Simulation summary

r2SCAN predicts that AlSc4N3 (P63/mmc) has a ΔE_f of -1.7 eV/atom.

r2SCAN predicts that Al4Ba (I4/mmm) has a volumetric mass density of 3.45 g cm⁻³, an energy above the lowest-energy combination of other phases of -106 meV per atom, an E_coh of 3.56 eV/atom and a DOS(E_F) of 0.23 per eV per atom. Experimentally, it has a density of 3.54 g/cm³ (X-ray density).

r2SCAN gives Fe4Pt3Ga (I4/mmm) an average volume per atom of 14 Å³ per atom.

r2SCAN predicts that Na5CuHf3Te3O18 (P-1) has a ΔE_f of -2.1 eV/atom.

r2SCAN gives SnPdIrHf2As (R3m) a ΔE_f of -0.9 eV/atom.

r²SCAN+rVV10 predicts that InPd2Na2 (P-3m1) has an average volume per atom of 22 Å³ per atom.

r2SCAN predicts that the (001) surface of Ac5OsS4 (I4/m) (remark: on (001), next to Ac and Os) has a dissociative chemisorption energy of N2 with fragments on neighbouring sites at the r²SCAN level of -1.96 eV.

HSE06 predicts that Sr3P2H4 (Pna21) has a theoretical electronic band gap of 1.9 eV.

r2SCAN predicts that HgPdMn (I4mm) has an average volume per atom of 17 Å³ per atom.

r2SCAN predicts that the C_i defect in Pd6RhCe (P4/mmm) has a binding energy (BE) of one additional C atom of 0.11 eV, an effective volume of one added carbon atom of 7.5 Å³ and a C-induced change in net cell magnetic moment (one atom added) of -0.15 Bohr magnetons.

r2SCAN gives the (13-1) surface of Ta3GaGe4As (C2) a surface energy γ of 1.4 J/m².

r2SCAN predicts that MnFe5Co6 (Immm) has a spin polarization P of the electric current (P < 0 for minority spin) of 89 %, an ω_p,min over all directions of 5.55 eV, a largest principal plasma frequency of 5.80 eV, a product of bulk resistivity and electron mean free path of 14.3 10⁻¹⁶ Ω m², a ρλ along the best axis of 14.0 10⁻¹⁶ Ω m² and a resistivity–mean free path product along the least favorable axis of 14.7 10⁻¹⁶ Ω m².

HSE06 gives Ti2Pb6SrBa7O24 (R3) an average volume per atom of 15 Å³ per atom.

r²SCAN+rVV10 predicts that a (110)-oriented surface of PdCs2Te2 (Pmmn) has a surface energy γ of 0.3 J/m².

r2SCAN gives Cu2Pt6CaNaB2 (P6/mmm) a ΔE_f of -0.6 eV/atom.

r2SCAN gives CsB4CN3 (P63/mmc) an average volume per atom of 15 Å³ per atom.

HSE06+D3 predicts that AlZn2CsTe4 (Ima2) has a net magnetic moment μ of 0.0 Bohr magnetons per atom.

r²SCAN+U predicts that Fe6Sb6O17 (P-4) has a ΔE_f of -1.5 eV/atom.

r2SCAN predicts that Pd4LaRa3 (P21/m) has a modulus of rigidity of 14 GPa and a Young's modulus of 36 GPa.

r2SCAN gives CdCsP (Cmcm) an average volume per atom of 38 Å³ per atom.

PBEsol gives the (1-10) surface of PtInSi4P3 (P1) (remark: may be polar) a surface energy γ of 1.0 J/m².

r2SCAN gives GaBe2PN4 (I-42m) a modulus of rigidity of 172 GPa and a Young's modulus of 412 GPa.

DD-r²SCANH with spin-orbit coupling gives ordered Mg0.5Cd0.5Te (Cmmm) a DD-r2SCANH minimum direct gap minus fundamental gap of 0.00 eV.

r2SCAN gives a (110)-oriented surface of ZnBeC2N4 (I-42d) an ionization potential of 6.3 eV.

r²SCAN+rVV10 gives Sn2Ba3O7 (I4/mmm) a volumetric mass density of 6.89 g cm⁻³, an energy above the lowest-energy combination of other phases of -1 meV per atom and an E_coh of 5.44 eV/atom.

HSE06 gives O3-NaRhO2 (R-3m) an average volume per atom of 11 Å³ per atom. As measured, NaRhO2 (R-3m) has a volume of 10.75 Å³/atom (diffraction).

r2SCAN gives Mo2CrGaO8 (Immm) a maximum local magnetic moment of 2.24 Bohr magnetons, a μ_0M of 0.00 T and an E(lowest non-FM order) − E(FM) of -19 meV per magnetic atom.

the study of doping limits (r²SCAN, against HSE06's band edges) predicts that Cs2Ta2W9S22 (Amm2) has an n-type doping limit (E_CBM − E_F) of 0.10 eV.

r2SCAN predicts that a (331)-oriented surface of Ir2Tl2O7 pyrochlore has a surface energy γ of 1.3 J/m².

r²SCAN+rVV10 predicts that PbBi25MnThSe18S3 (P1) (remark: the magnetic order is undecided) has a maximum local magnetic moment of 4.41 Bohr magnetons, a μ_0M of 0.04 T, a Fermi-level spin polarization magnitude of 4 % and an E(lowest non-FM order) − E(FM) of 0.1 meV per magnetic atom.

DD-r²SCANH with spin-orbit coupling predicts that ordered Sn1.5Ge1.5N4 (R-3m) has a theoretical electronic band gap of 1.9 eV.

r2SCAN gives Lu2GdH3O3 (Pnma) a compression modulus of 131 GPa.